Computed values

Hf2Ti2Si3Ge in Pm, #6; DFT-PBE; heat of formation -0.73 eV per atom
Al2GaPAs2 in Immm, #71, at 2 GPa; DFT-PBEsol; DOS within ~0.2 eV of EF 0.389 states/eV per atom
ScAlN2 in P3m1; DFT-PBEsol; heat of formation -1.55 eV per atom
ordered In0.25Ga0.75Te in P3m1, #156, +2% biaxial strain in the (0001) plane; rev-vdW-DF2; DOS within ~0.2 eV of EF 0.029 states/eV per atom
GeO2 in Pna2_1, #33; DFT-PBE; calculated density 3.556 g/cm³; lattice constant a 5.235 angstrom; lattice parameter c 5.140 angstrom [experiment: GeO2 (amorphous): density 3.604 g/cm³]
PtTe in R-3m; r²SCAN+rVV10; DOS within ~0.2 eV of EF 0.441 states/eV per atom; average electron speed at the Fermi level 8.329 10⁵ m/s
HfSSe in P2/m, +1.5% biaxial strain in the (100) plane; PBE+D3(BJ) (remark: without LO-TO splitting); top zone-centre optical mode 304 cm-1
Ti2CrN3 in P-3m1, +1.5% uniaxial strain along [0001]; DFT-PBE; average transverse strain -0.344 %
B2NAs in C2/m, #12; rVV10; volume per atom 11.3 Å3/atom
beta-Hg2MoO4 in P2_1/c, #14; r²SCAN+D3(BJ); lattice constant a 5.171 angstrom; unit-cell edge length b 8.965 angstrom; lattice parameter c 10.84 angstrom; calculated density 7.563 g/cm³; mean nearest-neighbor separation 1.891 angstrom; lattice angle β of the conventional cell 101.2 deg [experiment: a = 5.113, b = 9.018, c = 10.86 Å (diffraction, on the paper's own axes)]
LiBiZr2O6 in P4/mmm, #123; revPBE (remark: doubtful: it includes the strain energy of another functional's geometry); heat of formation -2.44 eV per atom
BaS in P6_3/mmc, #194, started as wurtzite; DFT-PBEsol; εs 8.7 [experiment: BaS (Fm-3m): static permittivity 11.3]
GeSi3C4 in Cm, +3% shear strain between [001] and [010]; GFN1-xTB (tight binding); calculated direct gap Eg,dir 3.170 eV
Ta2NbN3 in P-6m2, #187, -1.6% uniaxial strain along [1-100]; DFT-PBE; average transverse strain 0.345 %
YAu2 in I4/mmm, #139; MACE-MPA-0 (machine-learned potential); volume per atom 21.5 Å3/atom
EuAgBi in P6_3/mmc, #194, +3% biaxial strain in the (0001) plane; DFT-PBEsol; lattice constant a 5.007 angstrom; lattice parameter c 7.443 angstrom; calculated density 9.634 g/cm³; mean nearest-neighbor separation 3.073 angstrom; shortest center-to-vertex distance in the Bi coordination polyhedron 2.891 angstrom; maximum distance from Bi to its first-shell neighbors 2.891 angstrom [experiment: unstrained EuAgBi (P63/mmc): a = 4.877, c = 8.139 Å (diffraction)]
Sn2Sb2O7 in P2_1/c, #14; DFT-PBEsol; volume per atom 19.0 Å3/atom
Sc2LuAlO6 in P-6m2, #187; DFT-PBEsol; volume per atom 11.9 Å3/atom
2H-Si0.5Ge0.5; SCAN (remark: doubtful: it includes the strain energy of another functional's geometry); relative energy vs. the P3m1 polymorph 7.07 meV atom⁻¹
ordered In0.8Ga0.2P in Imm2, #44, +3% uniaxial strain along [001]; DFT-PBEsol; conduction-band effective mass 0.05 m_e
NbSi2C3 in P3m1; r²SCAN+rVV10; heat of formation 0.45 eV per atom
Hf2ZrS4Se2, sheet, +0.8% uniaxial strain along a shortest lattice vector; DFT-PBE; ionization potential 6.05 eV
ordered Si2.5Ge0.5N4 in Pm, #6, +4.5% biaxial strain in the (001) plane; DFT-PBE; hole effective mass (harmonic mean over directions) 1.079 m_e; E_strained − E_unstrained 55.14 meV atom⁻¹; mean in-plane stress (negative in compression) 17.12 GPa
Zn3S2Se in P3m1, #156, +3.6% biaxial strain in the (0001) plane; Stillinger-Weber (force field); volume per atom 21.6 Å3/atom